Calculated properties

DFT-PBEsol run on Cs4AsF (space group R-3m) finished: volume = 39.0 Å³ per atom
DFT-PBEsol run on Ga4N3F3 (space group C2) finished: volume = 10.8 Å³ per atom
optB88-vdW run on lutetium tantalate (LuTaO₄) (space group P-4m2, #115), under an applied pressure of 3 GPa finished: volume = 11.0 Å³ per atom [experimental value: LuTaO4 (P2/c) at ambient pressure: volume = 11.92 Å³/atom (diffraction)]
GFN1-xTB (tight binding) run on GaAlP₂ (space group P-4m2, #115), -1% equibiaxial strain in (001) finished: volume = 21.7 Å³ per atom
DFT-PBE run on NaLiNbO2 (space group P3m1), at 2.5 GPa finished: volume = 12.4 Å³ per atom
DFT-PBEsol run on γ-Zn₃P₂O₈ (space group P2₁/c, #14), [010] axis strained uniaxially by +2% finished: volume = 12.4 Å³ per atom [experimental value: unstrained Zn3P2O8 (C2/c): volume = 12.80 Å³/atom (diffraction)]
DFT-PBEsol run on Cr₂OSe (space group R-3m, #166) (remark: not the ground state) finished: volume = 13.5 Å³ per atom
DFT-PBEsol run on Ba₂CuSe₃ (space group P-6, #174), under an applied pressure of 3 GPa finished: volume = 34.6 Å³ per atom
PBE+D3(BJ) run on CaMg (space group Pm-3m, #221) finished: volume = 30.8 Å³ per atom
DFT (r2SCAN) run on Cs₂KInI₆ (space group Fm-3m, #225), +2.4% equibiaxial strain in (001) finished: volume = 50.8 Å³ per atom
DFT (r2SCAN) run on GaAlN2 (space group P3m1) finished: volume = 11.1 Å³ per atom
WC run on CaCd2S3 (space group Cmmm) finished: volume = 23.7 Å³ per atom
DFT (LDA) run on NaLaHf₂O₆ (space group Fm-3m, #225) finished: volume = 13.2 Å³ per atom
WC run on cubic magnesium germanide finished: volume = 21.6 Å³ per atom
DFT (LDA) run on ErV₂CoH₆ (space group Amm2, #38) (remark: not the ground state) finished: volume = 7.4 Å³ per atom
PET-OMat-S (machine-learned potential) run on Fe₂Co₅Ni (space group P4/mmm, #123) finished: volume = 11.1 Å³ per atom
DFT-PBE run on Sb2GaP2As (space group P3m1) (remark: doubtful: it relaxed to a cell whose proportions differ from the given one's by over 8%) finished: volume = 30.7 Å³ per atom
DFT-PBE run on MgZnO₂ (space group P3m1, #156), +2% equibiaxial strain in (0001) finished: volume = 12.5 Å³ per atom
DFT-PBE run on pyrite-type ruthenium disulphide finished: volume = 15.0 Å³ per atom [experimental value: volume = 14.72 Å³/atom (diffraction)]
optB88-vdW run on MoSnS₄ (space group P-6m2, #187) finished: volume = 20.5 Å³ per atom
DFT-PBE run on SnSiGe₂O₈ (space group P-1, #2) finished: volume = 10.0 Å³ per atom
vdW-DF-C09 run on magnesium silicon nitride (MgSiN₂) (space group R3m, #160) finished: volume = 11.0 Å³ per atom
DFT-PBEsol run on RuNiSi₄ (space group R-3m, #166) finished: volume = 14.0 Å³ per atom
SevenNet-l3i5 (machine-learned potential) run on Y2O2Se (space group P-3m1), +1% uniaxial strain along [0001] finished: volume = 17.7 Å³ per atom
DFT-PBE run on GeC₄ (space group R3m, #160) finished: volume = 8.2 Å³ per atom
EAM (force field) run on Ta2Mo3Co3 (space group Amm2), at 2.5 GPa finished: volume = 14.4 Å³ per atom
GFN1-xTB (tight binding) run on ZnAg6Cl8 (space group Fm-3m) finished: volume = 22.5 Å³ per atom
DFT-PBE run on Ni4In3Al3 (space group P2/m), +1.2% uniaxial strain along [100] finished: volume = 16.1 Å³ per atom
PBE+U run on Sm2CoO4 (space group Cmce) finished: volume = 13.2 Å³ per atom
DFT (LDA) run on Sr₂HfSnO₆ (space group Fm-3m, #225), under an applied pressure of 6 GPa finished: volume = 12.9 Å³ per atom
DFT-PBEsol run on Pb5S3Te2 (space group R-3m) finished: volume = 28.6 Å³ per atom
DFT-PBEsol run on B2 ScAg (space group Pm-3m, #221) finished: volume = 19.4 Å³ per atom [experimental value: volume = 19.86 Å³/atom (diffraction)]